Benchmark for KO3 (I4/mcm)

Volume
- calculated, r²SCAN: 16.38 Å³/atom
- calculated, GGA-PBEsol: 16.49 Å³/atom
- calculated, r2SCAN+rVV10: 15.84 Å³/atom
- calculated, r2SCAN+U: 16.38 Å³/atom
- calculated, GGA-PBE: 17.47 Å³/atom
- calculated, SevenNet-l3i5 (machine-learned potential): 17.59 Å³/atom
- expt.: 16.64 Å³/atom (253 K, diffraction)
- expt.: 16.35 Å³/atom (diffraction)

Formation energy
- calculated, GGA-PBEsol: -0.687 eV/atom
- calculated, r2SCAN+rVV10: -0.718 eV/atom
- calculated, SevenNet-l3i5 (machine-learned potential): -0.647 eV/atom
- calculated, r2SCAN+U: -0.781 eV/atom
- calculated, r²SCAN: -0.67 eV/atom
- expt.: -62.2 kcal/mol, or -0.674 eV/atom (formation enthalpy, 298 K)
- expt.: -260.2 kJ/mol, or -0.6742 eV/atom (formation enthalpy, 298 K)
- expt.: -261 kJ/mol, or -0.676 eV/atom (formation enthalpy, tetragonal)

Lattice constant a
- calculated, GGA-PBE: 8.835 Å
- expt.: 8.597 Å (body-centred tetragonal)
- expt.: 8.636 Å (253 K, diffraction)

Lattice constant c
- calculated, GGA-PBE: 7.157 Å
- expt.: 7.08 Å (diffraction)
- expt.: 7.141 Å (253 K, diffraction)
- expt.: 7.164 Å (single crystal, 248 K, single-crystal X-ray diffraction)